KInSb (#12) was studied in r2SCAN, where its average volume per atom equals 36.5 Å³/atom.

Within r²SCAN-L, Nb6CoRh (#200) ((1,1) superlattice) is found to have a density of states within about 0.4 eV of the Fermi energy of 0.964 states/eV per atom.

Rh6IrPt (#129) ((2,2) superlattice) was studied in PBEsol, where its average volume per atom equals 13.7 Å³/atom.

Within r2SCAN, Rh3Pt (#139) is found to have an average volume per atom of 14.1 Å³/atom.

Within r2SCAN, La2Se3 (P21/m) is found to have a median of the optical transition energies of 5.160 eV.

ordered TlAgSe0.5S0.5 (#99) ((1,1) superlattice) was studied in r2SCAN, where its ΔEf equals -0.29 eV per atom.

Hf4S2Se5Te (P3m1) was studied in PBEsol, where its density of states within about 0.4 eV of the Fermi energy equals 0.187 states/eV per atom.

Within r2SCAN, SrMg3Ag2 (#191) is found to have a unit-cell edge length a of 6.041 Å, a lattice constant c of 4.572 Å, a D_calc of 4.324 g/cm3, an average nearest-neighbor distance of 2.977 Å and a mean bond length at the Sr site for 18-fold coordination of 3.688 Å.

Within GLLB-SC, matlockite-type BaFI (P4/nmm) is found to have a CBM effective mass of 0.47 mₑ.

TaMoRu2Si2 (Pmm2) (1 + 1 superlattice) was studied in PET-OMat-S (machine-learned potential), where its ΔEf equals -0.42 eV per atom.

ordered RhAl0.5Ga0.5 (#164) ((3,3) superlattice) was studied in PBEsol+DMFT, where its maximum long-time d-shell magnetic moment in the paramagnetic phase equals 0.050 Bohr magnetons, its largest instantaneous d-electron local moment equals 1.163 Bohr magnetons and its ratio of the quasiparticle effective mass to the band mass equals 1.083.

Within PET-OMAD-S (machine-learned potential), TaRhCu (#107) is found to have a ΔEf of -0.32 eV per atom.

ordered CaSi0.5Ge0.5O3 (#166) ((2,2) superlattice) was studied in HSE06, where its CBM effective mass equals 0.32 mₑ.

Ti4CrWAl4 (#83) was studied in PBEsol, where its density of states within about 0.4 eV of the Fermi energy equals 0.746 states/eV per atom, its spin polarisation in the vicinity of the Fermi level equals -15.54 % and its highest spin moment of any atom equals 2.843 Bohr magnetons.

Within BEEF-vdW, ScFeSiSe (#12) ((2,2) superlattice) is found to have a magnetic moment of 0.54 Bohr magnetons per atom.

Within LDA, HgInGaS4 (#82) ((1,1) superlattice) (remark: doubtful: it includes the strain energy of another functional's geometry) is found to have a ΔEf of -0.60 eV per atom.

CrHfC2 (#141) was studied in r²SCAN+rVV10 (remark: doubtful), where its orbital magnetic moment μL of the most magnetic species equals -0.007 Bohr magnetons.

Within HSEsol, MnSe (#194) (remark: not the ground state) is found to have a highest spin moment of any atom of 4.432 Bohr magnetons.

Within PBEsol, Sc2BiSb (P3m1) (4 + 4 superlattice) (remark: doubtful: differences from other cells or methods may come from unequal k-meshes, smearings or other settings) is found to have a density of states within about 0.4 eV of the Fermi energy of 0.286 states/eV per atom.

Within HSE06, CaPtSi (P4/nmm) is found to have a density of states within about 0.4 eV of the Fermi energy of 0.426 states/eV per atom.

Within r2SCAN, ordered KBr0.5Cl0.5 (#129) ((2,2) superlattice) is found to have a static dielectric constant κ of 5.0.

La2ZrTiSiGe (P2221) (1 + 1 superlattice) was studied in r2SCAN, where its average volume per atom equals 24.2 Å³/atom.

TaNbGa (#107) was studied in PBEsol, where its ΔEf equals -0.18 eV per atom.

Within LDA, Ti2CO (P4/mmm) is found to have a density of states within about 0.4 eV of the Fermi energy of 0.464 states/eV per atom.

PdNiIn2Bi (#156) was studied in AM05, where its density of states within about 0.4 eV of the Fermi energy equals 0.495 states/eV per atom.

Within r2SCAN, ordered HfZr0.5Ti0.5CSi (#6) ((1,1) superlattice) is found to have a density of states within about 0.4 eV of the Fermi energy of 0.335 states/eV per atom.

L12 VCo3 was studied in r2SCAN, where its average volume per atom equals 10.5 Å³/atom. In the lab, VCo3 (P6/mmm) shows a volume of 11.21 Å³/atom (diffraction).

Within PBEsol, Rb2ZrI3Br3 (R3m) (1 + 1 superlattice) (remark: doubtful) is found to have a CBM effective mass of 1.16 mₑ.

Within MS0, YGa2 (#227) is found to have an average volume per atom of 19.3 Å³/atom. Experimentally, YGa2 (P6/mmm) has a volume of 21.05 Å³/atom (diffraction).

Within SevenNet-l3i5 (machine-learned potential), CsAg2IBrCl (#38) ((1,1) superlattice) is found to have a ΔEf of -0.92 eV per atom.

TiAlRu (#47) ((1,1) superlattice) was studied in HSE06, where its density of states within about 0.4 eV of the Fermi energy equals 0.439 states/eV per atom.

Within MACE-MPA-0 (machine-learned potential), ordered ZrIn0.5Al0.5 (#65) is found to have a ΔEf of -0.36 eV per atom.